trigonal BaCd2Sb2 [P-3m1, no. 164] by PBE -> V/N 33.3 A^3/atom
hexagonal MgNi6Si6 [P6/mmm, no. 191] by r2SCAN -> V/N 11.9 A^3/atom
Sr7V2H2O9 [Immm] by r2SCAN -> V/N 14.3 A^3/atom
rhombohedral Na4HgAs2 [R-3m, no. 166] by r2SCAN+rVV10 -> V/N 27.6 A^3/atom
Pd6Se [P4/mmm] by PBE -> V/N 16.3 A^3/atom
orthorhombic MgNiAl2 [Cmcm, no. 63] by r2SCAN -> V/N 15.6 A^3/atom
tetragonal Re2Be [I4/mmm, no. 139] by PBE -> V/N 12.8 A^3/atom
rhombohedral NaClF2 [R-3m, no. 166] by r2SCAN+rVV10 -> V/N 16.4 A^3/atom
Lu3O4Br [Cmcm] by PBE -> V/N 15.2 A^3/atom
tetragonal ThMnCoGe2 [I4/mmm, no. 139] by r2SCAN -> V/N 17.9 A^3/atom
tetragonal Ba2CoO3I [P4/nmm, no. 129] by r2SCAN+U+rVV10 -> V/N 20.1 A^3/atom
NiB7P9 [P3m1] by r2SCAN -> V/N 12.2 A^3/atom
trigonal Ba3MnRu2O9 [P-3m1, no. 164] by r2SCAN+U -> V/N 13.4 A^3/atom
tetragonal Li2GeF6 [P42/mnm, no. 136] by r2SCAN -> V/N 10.1 A^3/atom; vs measured: Li2GeF6 (P321): volume = 10.48 Å³/atom (diffraction)
hexagonal RbPbLu4Te4 [P63/mmc, no. 194] by r2SCAN -> V/N 31.6 A^3/atom
rock-salt RbCl by PBE -> V/N 37.6 A^3/atom; vs measured: volume = 35.60 Å³/atom (diffraction)
orthorhombic AgBa2O3 [Immm, no. 71] by r2SCAN -> V/N 18.2 A^3/atom
cubic VMnNi6 [Fm-3m, no. 225] by r2SCAN+rVV10 -> V/N 10.9 A^3/atom
ThCr2Si2-type SrCo2P2 by r2SCAN -> V/N 16.5 A^3/atom; vs measured: volume = 16.71 Å³/atom (diffraction)
cubic Cs2NaFeBr6 [Fm-3m, no. 225] by r2SCAN+rVV10 -> V/N 31.7 A^3/atom
monoclinic AgAuCl2F2 [P21/c, no. 14] by optB86b-vdW -> V/N 19.9 A^3/atom
orthorhombic Mg(OH)2 [Pmn21, no. 31] by r2SCAN+D3 -> V/N 7.5 A^3/atom; vs measured: Mg(OH)2 (P-3m1): volume = 8.15 Å³/atom (diffraction)
V2O(PO4) [I41/amd] by r2SCAN -> V/N 11.2 A^3/atom
rhombohedral Mg2Cd2SeS3 [R-3m, no. 166] by r2SCAN+rVV10 -> V/N 19.4 A^3/atom
cubic CsGaH4 [F-43m, no. 216] by r2SCAN -> V/N 20.5 A^3/atom
monoclinic Sm2MnTcO6 [P21/c, no. 14] by HSE06 -> V/N 12.3 A^3/atom
tetragonal Li2(N3)Br [P-4m2, no. 115] by PBE -> V/N 18.5 A^3/atom
Pd6Ge2P [P-6] by r2SCAN -> V/N 14.8 A^3/atom
CoPd2Se2 [Ibam] by r2SCAN -> V/N 16.0 A^3/atom
hexagonal Zr2B [P63/mmc, no. 194] by r2SCAN -> V/N 17.0 A^3/atom
La2Ni2I [R-3m] by r2SCAN -> V/N 26.2 A^3/atom
rhombohedral GdNi3 [R-3m, no. 166] by PBE -> V/N 14.7 A^3/atom; vs measured: volume = 14.70 Å³/atom (diffraction)